tetragonal zirconium dioxide, under uniaxial strain of +2% in the [001] direction by r²SCAN → volume 11.5 Å³/atom [measured: unstrained ZrO2 (P42/nmc): volume = 11.16 Å³/atom (diffraction)]
WTaGeSi₃ (space group Cm, No. 8) by PBEsol → volume 14.2 Å³/atom
nickel monosilicide (space group Fm-3m, No. 225) by GFN1-xTB (tight binding) → volume 14.5 Å³/atom [measured: NiSi (Pnma): volume = 12.15 Å³/atom (diffraction)]
SrAsH (space group P2₁/m, No. 11) by r²SCAN → volume 22.4 Å³/atom
B₂PSb (space group R3m, No. 160), under uniaxial strain of -1% in the [11-20] direction by PBEsol → volume 14.5 Å³/atom
Sc2O2Se (space group P-3m1), -3% uniaxial strain along [0001] by rVV10 → volume 14.6 Å³/atom
Au2CdHfSe2Te2 (space group Fmm2) by HSE06 → volume 30.1 Å³/atom
cobalt pyroarsenate (space group C2/m, No. 12), under 15 GPa by LDA+U → volume 10.3 Å³/atom [measured: Co2As2O7 (P-1) at ambient pressure: volume = 11.81 Å³/atom (295 K, diffraction)]